{"formula": "LaY12Co6", "sg": "Im-3, No. 204", "xc": "DFT-r2SCAN", "V/N [Å^3/atom]": 25.6}
{"formula": "Zr3Ni20B6", "sg": "Fm-3m, No. 225", "xc": "DFT-r2SCAN", "V/N [Å^3/atom]": 10.3}
{"formula": "MgZr5Zn4", "sg": "P4/mmm", "xc": "DFT-r2SCAN", "V/N [Å^3/atom]": 19.0}
{"formula": "IrCuZn", "sg": "C2/m, No. 12", "xc": "DFT-r2SCAN", "V/N [Å^3/atom]": 13.1}
{"formula": "Na2LiAgCl4", "sg": "Imma, No. 74", "xc": "DFT-r2SCAN", "V/N [Å^3/atom]": 20.8}
{"formula": "AgInMoO5", "sg": "C2/c", "xc": "DFT-r2SCAN", "V/N [Å^3/atom]": 14.9}
{"formula": "Cs2Ca(SeO3)2", "sg": "R-3m, No. 166", "xc": "DFT-r2SCAN", "V/N [Å^3/atom]": 19.3}
{"formula": "KSr2AtO6", "sg": "R-3, No. 148", "xc": "DFT-r2SCAN", "V/N [Å^3/atom]": 16.6}
{"formula": "LiAgCl2", "sg": "P-4m2, No. 115", "xc": "DFT-r2SCAN", "V/N [Å^3/atom]": 23.4}
{"formula": "Zn3In2Se6", "sg": "P3m1, No. 156", "xc": "r2SCAN+rVV10", "V/N [Å^3/atom]": 24.6}
{"formula": "K5AgO2Te", "sg": "P4/mmm, No. 123", "xc": "r2SCAN+rVV10", "V/N [Å^3/atom]": 29.3}
{"formula": "B2 HoAu", "xc": "DFT-r2SCAN", "V/N [Å^3/atom]": 22.4, "experiment": "volume = 22.20 Å³/atom (diffraction)"}
{"formula": "BaYTe2", "sg": "R3m, No. 160", "xc": "r2SCAN+rVV10", "V/N [Å^3/atom]": 34.9}
{"formula": "BaRh2Sn3", "sg": "Cmcm", "xc": "DFT-r2SCAN", "V/N [Å^3/atom]": 23.5}
{"formula": "KCeIn2Br6", "sg": "R3, No. 146", "xc": "r2SCAN+U", "V/N [Å^3/atom]": 39.7}
{"formula": "FeV2O6", "sg": "P42nm, No. 102", "xc": "r2SCAN+U", "V/N [Å^3/atom]": 9.9}
{"formula": "SrRhO2", "sg": "Cmcm, No. 63", "xc": "DFT-r2SCAN", "V/N [Å^3/atom]": 15.1}
{"formula": "BaWF6", "sg": "C2/m, No. 12", "xc": "r2SCAN+U", "V/N [Å^3/atom]": 15.6}
{"formula": "VRu5Ga4", "sg": "P4/mmm, No. 123", "xc": "DFT-r2SCAN", "V/N [Å^3/atom]": 13.4}
{"formula": "AgReO2F4", "sg": "P-421m, No. 113", "xc": "r2SCAN+rVV10", "V/N [Å^3/atom]": 14.6}
{"formula": "KCoRuCl6", "sg": "C2, No. 5", "xc": "r2SCAN+U+rVV10", "V/N [Å^3/atom]": 25.5}
{"formula": "K3Ag2PdBr9", "sg": "P-3m1, No. 164", "xc": "r2SCAN+rVV10", "V/N [Å^3/atom]": 29.2}
{"formula": "NaZn2GaCl6", "sg": "C2/c, No. 15", "xc": "r2SCAN+rVV10", "V/N [Å^3/atom]": 25.6}
{"formula": "YCo4Si6", "sg": "I-42m, No. 121", "xc": "DFT-r2SCAN", "V/N [Å^3/atom]": 13.6}